DFT results

1. murashkoite (FeP), -2% biaxial strain in the (010) plane: PET-OMat-S (machine-learned potential) volume 11.2 Å³ per atom; vs lab value: unstrained FeP (Pnma): volume = 11.80 Å³/atom (diffraction)
2. In3ScN4 (Pm-3m, no. 221): PET-OMat-S (machine-learned potential) volume 12.7 Å³ per atom
3. TaNbSb2 (Imm2): LAK volume 22.0 Å³ per atom
4. LiAgClBr (P3m1, no. 156): PET-OMat-S (machine-learned potential) volume 26.5 Å³ per atom
5. Nb3Hf2N5 (R-3m, no. 166), at 10 GPa: DFT-PBEsol volume 10.5 Å³ per atom
6. TaKO3 (Pm-3m, no. 221), -4.5% uniaxial strain along [111]: DFT-r2SCAN volume 12.5 Å³ per atom; vs lab value: unstrained TaKO3 (Pm-3m): volume = 12.69 Å³/atom (298 K, diffraction)
7. Sn2Ni3Ag2 (C2/m, no. 12): DFT-PBEsol volume 16.7 Å³ per atom
8. Sn2CGe (P-4m2): DFT-r2SCAN volume 21.9 Å³ per atom
9. rock-salt SrO, -1% uniaxial strain along [001]: CHGNet 0.3.0 (machine-learned potential) volume 17.5 Å³ per atom; vs lab value: unstrained SrO (Fm-3m): volume = 17.01 Å³/atom (diffraction)
10. fcc W: GFN1-xTB (tight binding) volume 16.9 Å³ per atom; vs lab value: W (Im-3m): volume = 15.85 Å³/atom (diffraction)
11. ZrWN2 (Imm2): DFT-PBE volume 11.2 Å³ per atom
12. NiFe4 (Fmmm, no. 69), -0.5% biaxial strain in the (001) plane: EAM (force field) volume 11.4 Å³ per atom
13. ZrSi2O6 (C222, no. 21), -1.5% biaxial strain in the (100) plane: PET-OMAD-S (machine-learned potential) volume 16.9 Å³ per atom
14. Al2NP (P3m1, no. 156), -4.5% biaxial strain in the (0001) plane: DFT-PBE volume 14.2 Å³ per atom
15. WNbO4 (Cmmm, no. 65): PET-OMAD-S (machine-learned potential) volume 11.3 Å³ per atom
16. InAl4P3As2 (R3m), +2.4% biaxial strain in the (0001) plane: DFT-PBE volume 23.8 Å³ per atom
17. NiFe3Li4O8 (R-3m, no. 166), -3.6% biaxial strain in the (0001) plane: DFT-PBEsol volume 7.7 Å³ per atom
18. InSc3N4 (R-3m, no. 166), at 20 GPa: PET-OMat-S (machine-learned potential) volume 10.9 Å³ per atom
19. TiCuPt2 (P4/mmm, no. 123), at 16 GPa: DFT-PBEsol volume 13.2 Å³ per atom
20. SnNbSr2O6 (P4/m, no. 83): DFT-PBEsol volume 13.5 Å³ per atom
21. MAX-phase GaNb2C: DFT-PBE volume 14.6 Å³ per atom
22. ZrTiO4 (P-4m2, no. 115), at 3 GPa: SevenNet-l3i5 (machine-learned potential) volume 10.7 Å³ per atom
23. RuZrN2 (P-6m2, no. 187): TPSS volume 11.1 Å³ per atom
24. InGa3Te2Se2 (P3m1): PET-OMat-S+D3(BJ) (machine-learned potential) volume 28.4 Å³ per atom
25. HgCdS2 (P3m1, no. 156): DFT-PBEsol volume 25.2 Å³ per atom
26. PtSi (F-43m): MACE-MPA-0 (machine-learned potential) volume 19.7 Å³ per atom; vs lab value: PtSi (Pnma): volume = 14.79 Å³/atom (diffraction)
27. Pb3C2Ge (P3m1, no. 156), +3% uniaxial strain along [0001]: DFT-PBEsol volume 22.5 Å³ per atom
28. Ca2KRbF6 (Fm-3m, no. 225), +1% uniaxial strain along [001]: WC volume 17.2 Å³ per atom
29. 4H diamond (C) (P63/mmc), -0.8% uniaxial strain along [0001]: DFT-PBEsol volume 5.6 Å³ per atom; vs lab value: unstrained C (Fd-3m): volume = 5.67 Å³/atom (diffraction)
30. tetragonal TiBaO3: MACE-MPA-0 (machine-learned potential) volume 13.4 Å³ per atom; vs lab value: volume = 12.86 Å³/atom (diffraction)
31. ZnHgSe2 (R-3m, no. 166): PET-MAD-S 1.6 (machine-learned potential) volume 21.2 Å³ per atom
32. MgBeS4 (P21/c): PET-OMAD-S (machine-learned potential) volume 16.0 Å³ per atom